With r2SCAN, we obtain for rubidium manganese hydride (Rb3MnH5) (I4/mcm) a shear modulus μ of 10 GPa and a modulus of elasticity in tension of 25 GPa.
With r2SCAN, we obtain for intermetallic Sc4PtGa3 (Pmm2) a crystal density of 6.28 g cm⁻³, an energy relative to competing phases of 20 meV per atom, a cohesive energy of the solid of 4.63 eV per atom and a total DOS at the Fermi energy of 0.57 per eV per atom.
Calculations on niobium rhenium silicide (NbReSi) (P-62m) with r2SCAN yield a root-mean-square Fermi speed ⟨v_F²⟩^(1/2) of 2.52 10⁵ m/s, a plasma energy along the a direction of 2.13 eV, a Drude plasma frequency for E ∥ b of 2.13 eV and a plasma frequency for light polarized along c of 3.79 eV.
Calculations on a (1 0 -2)-oriented Ti(CO3)2 surface (P2_1/c) with r2SCAN yield a surface energy σ of 0.60 J m-2.
Calculations on a (3 0 1)-oriented intermetallic Hf2Ni surface (I4/mcm) (non-spin-polarized) with r2SCAN yield a work function φ of 3.76 eV.
Calculations on the (10-13) surface of Mn3Pt (P63/mmc) with r2SCAN yield a surface energy σ of 1.74 J m-2.
Calculations on lutetium platinum silicide (LuPt2Si2) (I4/mmm) with r2SCAN yield an atomic volume of 16.7 Å³/atom. Experiment gives LuPt2Si2 (I4/mmm) a volume of 16.67 Å³/atom (diffraction).
With r2SCAN, we obtain for titanium zinc boride (Ti2ZnB2) (P-6m2) a crystal density of 5.09 g cm⁻³, an energy relative to competing phases of 107 meV per atom, a cohesive energy of the solid of 5.32 eV per atom and a total DOS at the Fermi energy of 0.52 per eV per atom.
Calculations on beta-Ge3N4 (P63/m) with r²SCAN+rVV10 yield a shear modulus μ of 87 GPa and a modulus of elasticity in tension of 227 GPa. As measured, Ge3N4 (γ, spinel, Fd-3m) has a shear modulus of 141 GPa (nanoindentation).
With r²SCAN+rVV10, we obtain for intermetallic Nb8Ru (Fmmm) a bandwidth of hyperbolic dispersion of 0.00 eV, a C*ab of 4, a CIE 1976 lightness (L*) of 85, a CIELAB a* of -2, a CIELAB b* of 4 and a minimum principal-axis plasma energy ħω_p,min of 5.74 eV.
Calculations on rubidium gold antimonide (Rb2Au3Sb4) (C2/m) with r2SCAN yield a formation energy from the elements of -0.20 eV per atom.
With r²SCAN+rVV10, with independent particles, we obtain for strontium zinc antimonide (SrZnSb2) (Pnma) an Im(ñ) of the film at 193 nm of 2.05 and a n_film(193 nm) of 0.84.